According to HSE06 hybrid DFT, cristobalite-type aluminium phosphate (I4̄, no. 82) (ε_biax = -2% in the (001) plane) has a unit-cell edge length a of 4.986 angstrom, a c lattice constant of 7.471 angstrom, a theoretical density of 2.181 g cm⁻³, an average distance from each atom to its closest neighbor of 1.555 angstrom, a shortest bond length from P to its first coordination sphere of 1.519 angstrom and a longest P–neighbour distance in the first coordination sphere of 1.519 angstrom. Experiment gives unstrained AlPO4 (trigonal, P3121) a density of 2.566 g/cm³ (293 K).
At the r2SCAN meta-GGA level, cobalt triantimonide skutterudite (under 0.5 GPa pressure) shows a unit-cell edge length a of 9.040 angstrom, a theoretical density of 7.628 g cm⁻³, an average distance from each atom to its closest neighbor of 2.523 angstrom, a shortest bond length from Sb to its first coordination sphere of 2.523 angstrom, a longest Sb–neighbour distance in the first coordination sphere of 2.523 angstrom and a volume change of -0.525 %. As measured, CoSb3 (skutterudite, Im-3) at ambient pressure has a = 9.034 Å (298 K) and a density of 7.64 g/cm³.
At the HSE06 hybrid DFT level, Ga₂Al₂As₃Sb (Cmm2, no. 35) shows a unit-cell edge length a of 8.206 angstrom, a lattice parameter b of 8.212 angstrom, a c lattice constant of 5.800 angstrom, a theoretical density of 4.587 g cm⁻³, an average distance from each atom to its closest neighbor of 2.497 angstrom and an average distance between As and its 4 nearest neighbours of 2.486 angstrom.
At the r2SCAN meta-GGA level, LuCuSn (P6₃mc, no. 186) shows a unit-cell edge length a of 4.457 angstrom, a c lattice constant of 7.114 angstrom, a theoretical density of 9.692 g cm⁻³ and an average distance from each atom to its closest neighbor of 2.727 angstrom. Measurements on LuCuSn (P63mc) find a = 4.464, c = 7.09 Å (powder and single-crystal XRD).